DFT results

MACE-MPA-0 (machine-learned potential) predicts that Ti$_3$Co$_3$SiGe$_2$ in P-62c has a polycrystalline shear modulus in the Voigt-Reuss-Hill approximation of 73.48 GPa, a modulus of elasticity (Hill average) of 194.3 GPa, a maximum zone-centre phonon frequency ω$_{max}$ of the modelled cell of 410.7 cm⁻¹ and a relative energy E$_{rel}$ (reference: P-6 ordering) of -2.764 meV atom⁻¹.
PET-OMAD-S (machine-learned potential) gives SbSe3 in P4/mmm a polycrystalline shear modulus in the Voigt-Reuss-Hill approximation of 23.32 GPa, a modulus of elasticity (Hill average) of 63.35 GPa, a c$_{11}$ of 142.9 GPa, a c$_{12}$ of 38.32 GPa, a c$_{13}$ of 37.41 GPa and a c$_{33}$ of 159.2 GPa.
MACE-MPA-0 (machine-learned potential) gives CoNiCuAl intermetallic in F-43m (remark: not the ground state) a polycrystalline shear modulus in the Voigt-Reuss-Hill approximation of 40.32 GPa, a modulus of elasticity (Hill average) of 111.8 GPa, a c$_{11}$ of 169.0 GPa, a c$_{12}$ of 162.7 GPa, a c$_{44}$ of 119.5 GPa and a Hill-averaged Poisson ratio of 0.387.
r2SCAN+rVV10 gives BP in P-6m2 a polycrystalline shear modulus in the Voigt-Reuss-Hill approximation of 46.81 GPa, a modulus of elasticity (Hill average) of 115.3 GPa, a c$_{11}$ of 417.4 GPa, a c$_{12}$ of 110.9 GPa and a c$_{13}$ of -1.13 GPa. When BP (F-43m) is measured, the shear modulus is 136 GPa and the Young's modulus is 324 GPa.
MACE-MPA-0 (machine-learned potential) predicts that orthorhombic tridymite (SiO2) in C2221 has a polycrystalline shear modulus in the Voigt-Reuss-Hill approximation of 30.00 GPa and a modulus of elasticity (Hill average) of 63.85 GPa. In the lab, SiO2 (amorphous) shows a shear modulus of 31.3 GPa (293 K). In the lab, SiO2 (amorphous, vitreous) shows a Young's modulus of 73 GPa (298 K).
PBE+D3(BJ) predicts that Al$_4$Te$_2$SeS in P3m1 (in the unit cell of Ga$_4$Te$_2$SeS) has a polycrystalline shear modulus in the Voigt-Reuss-Hill approximation of 19.40 GPa, a modulus of elasticity (Hill average) of 48.65 GPa, a c$_{11}$ of 80.33 GPa, a c$_{12}$ of 22.90 GPa and a c$_{13}$ of 16.51 GPa.
PET-OMat-S (machine-learned potential) gives BaAg$_3$Ga$_4$ intermetallic in P4/mmm a polycrystalline shear modulus in the Voigt-Reuss-Hill approximation of 14.37 GPa, a modulus of elasticity (Hill average) of 39.34 GPa, a c$_{11}$ of 85.70 GPa, a c$_{12}$ of 26.95 GPa, a c$_{13}$ of 35.35 GPa and a c$_{33}$ of 83.60 GPa.
MACE-MPA-0+D3(BJ) (machine-learned potential) gives cadmium zinc gallium oxide (CdZn$_2$Ga$_2$O$_6$) in R3m a polycrystalline shear modulus in the Voigt-Reuss-Hill approximation of 32.93 GPa, a modulus of elasticity (Hill average) of 91.90 GPa, a c$_{11}$ of 189.7 GPa, a c$_{12}$ of 131.6 GPa, a c$_{13}$ of 102.9 GPa and a c$_{33}$ of 269.3 GPa.
SevenNet-0 (machine-learned potential) gives Al$_3$Ni intermetallic in Pm-3m a polycrystalline shear modulus in the Voigt-Reuss-Hill approximation of 20.51 GPa, a modulus of elasticity (Hill average) of 57.74 GPa, a c$_{11}$ of 134.1 GPa, a c$_{12}$ of 89.05 GPa, a c$_{44}$ of 19.28 GPa and a Hill-averaged Poisson ratio of 0.407. Experimentally, Al3Ni (Pnma) has a Young's modulus of 138 GPa (single crystal, whisker, along its axis, median).
MACE-MPA-0 (machine-learned potential) predicts that WMoPt$_2$ intermetallic in Pmm2 has a polycrystalline shear modulus in the Voigt-Reuss-Hill approximation of 135.9 GPa, a modulus of elasticity (Hill average) of 355.7 GPa, a Hill-averaged Poisson ratio of 0.309, a v$_L$ (polycrystal) of 5.200 km s⁻¹, a v$_t$ (polycrystal) of 2.733 km s⁻¹ and a Debye temperature from elastic wave velocities of 366.6 K.
SevenNet-0 (machine-learned potential) predicts that K$_2$Sn$_2$Si$_2$O$_7$ in P-3m1 has a polycrystalline shear modulus in the Voigt-Reuss-Hill approximation of 24.56 GPa, a modulus of elasticity (Hill average) of 62.04 GPa, a Hill-averaged Poisson ratio of 0.263, a v$_L$ (polycrystal) of 4.523 km s⁻¹, a v$_t$ (polycrystal) of 2.564 km s⁻¹ and a Debye temperature from elastic wave velocities of 333.1 K.
r2SCAN+D3(BJ) predicts that H$_4$MgZnO$_4$ in C2/m has a polycrystalline shear modulus in the Voigt-Reuss-Hill approximation of 42.06 GPa, a modulus of elasticity (Hill average) of 103.4 GPa and a Hill-averaged Poisson ratio of 0.229.
PBE+D3(BJ) predicts that InGaAl2O6 in R3 has a polycrystalline shear modulus in the Voigt-Reuss-Hill approximation of 107.4 GPa, a modulus of elasticity (Hill average) of 272.2 GPa, a c$_{11}$ of 383.0 GPa, a c$_{12}$ of 153.3 GPa and a c$_{13}$ of 98.54 GPa.
r2SCAN+rVV10 gives HfSnSe4 in P-3m1 a polycrystalline shear modulus in the Voigt-Reuss-Hill approximation of 20.99 GPa, a modulus of elasticity (Hill average) of 52.07 GPa, a c$_{11}$ of 118.7 GPa, a c$_{12}$ of 28.97 GPa and a c$_{13}$ of 11.03 GPa.
PET-OMAD-S (machine-learned potential) predicts that beta′-AgZn in Pm-3m has a polycrystalline shear modulus in the Voigt-Reuss-Hill approximation of 25.01 GPa, a modulus of elasticity (Hill average) of 69.60 GPa, a c$_{11}$ of 113.2 GPa, a c$_{12}$ of 103.9 GPa, a c$_{44}$ of 62.71 GPa and a Hill-averaged Poisson ratio of 0.392. As measured, it has a C11 of 101.9 GPa (ultrasonic pulse-echo data of Matsuo 1980) and a C44 of 54.8 GPa (ultrasonic pulse-echo data of Matsuo 1980).
PET-OMAD-S (machine-learned potential) predicts that YTaB4 in Pmmm has a polycrystalline shear modulus in the Voigt-Reuss-Hill approximation of 187.2 GPa, a modulus of elasticity (Hill average) of 436.3 GPa, a Hill-averaged Poisson ratio of 0.166, a v$_L$ (polycrystal) of 7.406 km s⁻¹, a v$_t$ (polycrystal) of 4.689 km s⁻¹ and a Debye temperature from elastic wave velocities of 708.6 K.